LiNbO3-type TaLiO₃, uniaxial strain ε = -1% along [11̄00]
functional: PET-OMAD-S (machine-learned potential)
volume per atom: 10.4 Å^3/atom
measured: unstrained TaLiO3 (R3c): volume = 10.57 Å³/atom (293 K, diffraction)

ordered W₀.₅Mo₀.₅S₀.₅Te₁.₂₅Se₀.₂₅ (Cm), +1.5% biaxial strain parallel to (001)
functional: HSE06+D3
volume per atom: 23.5 Å^3/atom

In2Al5As6Sb (R3m), +0.75% uniaxial strain along [1-100]
functional: PBEsol
volume per atom: 25.2 Å^3/atom

HgInLaS₃ (Cmcm), uniaxial strain ε = +1% along [100]
functional: PET-OMAD-S+D3(BJ) (machine-learned potential)
volume per atom: 25.3 Å^3/atom